{"formula": "Ac6NpO12", "sg": "R-3, rhombohedral", "xc": "r2SCAN", "volume per atom [Å³ per atom]": 18}
{"formula": "Hf4BN3", "sg": "P4/mmm, tetragonal", "xc": "r2SCAN", "volume per atom [Å³ per atom]": 12}
{"formula": "In2Bi", "sg": "P63/mmc, hexagonal", "xc": "r²SCAN+rVV10", "volume per atom [Å³ per atom]": 28}
{"formula": "Si2TeS2", "sg": "Cc, monoclinic", "xc": "r²SCAN+rVV10", "volume per atom [Å³ per atom]": 30}
{"formula": "CuInSiTe4", "sg": "I-4, tetragonal", "xc": "HSE06", "volume per atom [Å³ per atom]": 32}
{"formula": "Hf4ZrC4", "sg": "C2/m", "xc": "r2SCAN", "volume per atom [Å³ per atom]": 14}
{"formula": "LuBi2O4Cl", "sg": "P4/mmm", "xc": "rev-vdW-DF2", "volume per atom [Å³ per atom]": 16, "expt.": "volume 16.18 Å³/atom (diffraction)"}
{"formula": "TiTa2Mo", "sg": "Immm", "xc": "r2SCAN", "volume per atom [Å³ per atom]": 17}
{"formula": "AgZnGaSe3", "sg": "Cm", "xc": "r²SCAN+rVV10", "volume per atom [Å³ per atom]": 24}
{"formula": "Ca3Ni6RuB2", "sg": "Cm, monoclinic", "xc": "r2SCAN", "volume per atom [Å³ per atom]": 14}
{"formula": "BiSb3Te3", "sg": "R3m, rhombohedral", "xc": "r²SCAN+rVV10", "volume per atom [Å³ per atom]": 33}
{"formula": "CrB-type ZrAl", "sg": "Cmcm", "xc": "optB86b-vdW", "volume per atom [Å³ per atom]": 19}
{"formula": "Sc4Ga2O", "sg": "Fd-3m", "xc": "r2SCAN", "volume per atom [Å³ per atom]": 17}
{"formula": "NaZn4P3", "sg": "R-3m, rhombohedral", "xc": "HSE06", "volume per atom [Å³ per atom]": 19}
{"formula": "Fe4AlGe", "sg": "F-43m, cubic", "xc": "r2SCAN", "volume per atom [Å³ per atom]": 13}
{"formula": "c-BAs", "xc": "PBEsol", "volume per atom [Å³ per atom]": 14, "expt.": "volume 13.63 Å³/atom (diffraction)"}
{"formula": "Cs8KAu4", "sg": "I4/m, tetragonal", "xc": "r2SCAN", "volume per atom [Å³ per atom]": 68}
{"formula": "Ta4GeB", "sg": "P4/mcc, tetragonal", "xc": "r2SCAN", "volume per atom [Å³ per atom]": 15}
{"formula": "SrBi2O6", "sg": "P-31m, trigonal", "xc": "HSE06+D3", "volume per atom [Å³ per atom]": 15, "expt.": "volume 15.77 Å³/atom (diffraction)"}
{"formula": "LuCu4Be", "sg": "P-6m2, hexagonal", "xc": "r2SCAN", "volume per atom [Å³ per atom]": 14}
{"formula": "K2NaVOF5", "sg": "I4mm", "xc": "r²SCAN+U", "volume per atom [Å³ per atom]": 14}
{"formula": "HfPd2Cd", "sg": "Fm-3m, cubic", "xc": "r2SCAN", "volume per atom [Å³ per atom]": 17}
{"formula": "B1 LaSe", "xc": "r²SCAN+rVV10", "volume per atom [Å³ per atom]": 28, "expt.": "volume 27.82 Å³/atom (diffraction)"}
{"formula": "LaAuO3", "sg": "C2/m, monoclinic", "xc": "HSE06", "volume per atom [Å³ per atom]": 15, "expt.": "LaAuO3 (Pbcm): volume 15.02 Å³/atom (diffraction)"}
{"formula": "Ag2ZnGeTe4", "sg": "I-4, tetragonal", "xc": "r²SCANh", "volume per atom [Å³ per atom]": 30}
{"formula": "Ca4Ga3Si", "sg": "Pmm2, orthorhombic", "xc": "r2SCAN", "volume per atom [Å³ per atom]": 26}
{"formula": "SrPb2SnTe4", "sg": "R-3m, rhombohedral", "xc": "r²SCAN+rVV10", "volume per atom [Å³ per atom]": 34}
{"formula": "chalcopyrite CuGaS2", "xc": "r2SCAN", "volume per atom [Å³ per atom]": 19, "expt.": "volume 18.75 Å³/atom (diffraction)"}
{"formula": "Ta3NbW", "sg": "C2/m, monoclinic", "xc": "r2SCAN", "volume per atom [Å³ per atom]": 18}
{"formula": "CeAg2Si2", "sg": "I4/mmm, tetragonal", "xc": "r2SCAN", "volume per atom [Å³ per atom]": 19, "expt.": "volume 19.19 Å³/atom (diffraction)"}
{"formula": "Sr6Nb7O21", "sg": "R-3", "xc": "r²SCAN+rVV10", "volume per atom [Å³ per atom]": 13}
{"formula": "YGa2", "sg": "P6/mmm, hexagonal", "xc": "PBEsol", "volume per atom [Å³ per atom]": 20, "expt.": "volume 21.05 Å³/atom (diffraction)"}